Simulation summary

compound & symmetry & method & mean atomic volume [Å3/atom] & experiment \\
\hline
tetragonal LiInSnTe$_{4}$ (lithium indium tin telluride) & I$\bar{4}$, tetragonal & r²SCAN+rVV10 & 34 & - \\
rhombohedral intermetallic Cs$_{3}$AuHg & R3c, rhombohedral & r²SCAN & 59 & - \\
AgWO3(OH)·H2O & P21 & r²SCAN+rVV10 & 10 & - \\
CsRuHgAs & Cmce & r²SCAN & 30 & - \\
CsY3Zn4Te2 & P-3m1 & r²SCAN & 28 & - \\
orthorhombic ScTeCl & Cccm, orthorhombic & r²SCAN+rVV10 & 30 & - \\
rhombohedral Rh$_{3}$InPbSe$_{2}$ (rhodium indium lead selenide) & R$\bar{3}$m, rhombohedral & r²SCAN & 19 & - \\
tetragonal SnF$_{2}$ (tin fluoride) & I4mm, tetragonal & r²SCAN & 19 & SnF2 (P212121): volume = 18.11 Å³/atom (diffraction) \\
orthorhombic Cs$_{2}$WO$_{4}$ (cesium tungsten oxide) & Pnma, orthorhombic & r²SCAN & 23 & - \\
cubic MgCuAs (magnesium copper arsenide) & F$\bar{4}$3m, cubic & r²SCAN & 17 & MgCuAs (P4/nmm): volume = 16.31 Å³/atom (diffraction) \\
rhombohedral Y$_{2}$SnCl$_{2}$ (yttrium tin chloride) & R$\bar{3}$m, rhombohedral & r²SCAN+rVV10 & 28 & - \\
orthorhombic Na$_{2}$MgF$_{4}$ (sodium magnesium fluoride) & Cmmm, orthorhombic & r²SCAN & 13 & - \\